In experiments on PbC2N2S2 (C2/c), the volume is 18.62 Å³/atom (diffraction). With DFT-PBEsol, we obtain for PbC2N2S2 [C2/c, monoclinic] an average volume per atom of 18 A^3/atom.

Calculations on K4STe [R-3m, rhombohedral] with DFT-HSE06 yield an E_form of -1.1 eV atom⁻¹.